Computed values

Crystal; Space group; Case; Method; Electron-phonon coupling strength; measured
AlScY2N; P4/mmm; spin-orbit: if heavy; linear response in r2SCAN; 0.27; -
Ti3RuRh2SiP2; Amm2; spin-orbit: if heavy; linear response in r2SCAN; 0.54; -
Ru3Ti3AsP2; P3; spin-orbit: if heavy; linear response in r2SCAN; 1.98; -
TlZn10Hg; I41/amd; -; linear response in r2SCAN; 0.52; -
Mo2ScLuC4; P-3m1; -; linear response in r2SCAN; 1.49; -
SrSi2; P-3m1; spin-orbit: if heavy; linear response in r2SCAN; 0.21; -
AlSc3O; Pm-3m; spin-orbit: if heavy; linear response in r2SCAN; 0.41; -
Mg2LaLi; F-43m; -; linear response in PBEsol; 0.17; -
V2TiC3; P21/m; spin-orbit: if heavy; linear response in r2SCAN; 0.66; -
Sc6O5N; P-3m1; -; linear response in r2SCAN; 1.08; -
D88 Ti5Si3; -; spin-orbit: if heavy; linear response in r2SCAN; 0.26; -
Pd3B2; R-3c; spin-orbit: if heavy; linear response in r2SCAN; 0.31; -
LaSi2; P6/mmm; -; linear response in PBEsol; 0.94; -
Pt2PmB2C; I4/mmm; -; linear response in r2SCAN; 0.46; -
ZnRu4Si3; P4/nbm; spin-orbit: if heavy; linear response in r2SCAN; 0.23; -
NbV2Si; P42/mmc; -; linear response in r2SCAN; 1.10; -
HoB12; Fm-3m; -; linear response in r2SCAN; 0.29; -
YRh4B4; P42/nmc; spin-orbit: if heavy; linear response in r2SCAN; 1.04; electron–phonon coupling constant = 0.69 (by McMillan's formula, from Tc and Debye temperature)
Nb2B2C; R-3m; -; linear response in PBEsol; 0.78; -
Ti4Be3N6; R3m; -; linear response in PBEsol; 0.48; -
Tc7N; R-3; -; linear response in PBEsol; 0.91; -
InRh3Ca2; P63/mmc; spin-orbit: if heavy; linear response in r2SCAN; 0.39; -
Sc4CON2; R-3m; spin-orbit: if heavy; linear response in r2SCAN; 0.31; -
Nb2TiC3; P-3m1; -; linear response in r2SCAN; 0.72; -
In2CuS4; Fd-3m; spin-orbit: if heavy; linear response in r2SCAN; 0.17; -
antiperovskite InLa3O; Pm-3m; spin-orbit: if heavy; linear response in r2SCAN; 0.32; -
Al2Sc; P63/mmc; -; linear response in r2SCAN; 0.25; -
Nb2Ti3CN4; R-3m; -; linear response in r2SCAN; 1.09; -
BeCa2Si3; P6/mmm; spin-orbit: if heavy; linear response in r2SCAN; 0.48; -
CaGe; Pnma; spin-orbit: if heavy; linear response in r2SCAN; 0.28; -
Ti8N7; Fmmm; -; linear response in PBEsol; 0.47; -
YScZrB6; P6mm; spin-orbit: if heavy; linear response in r2SCAN; 0.32; -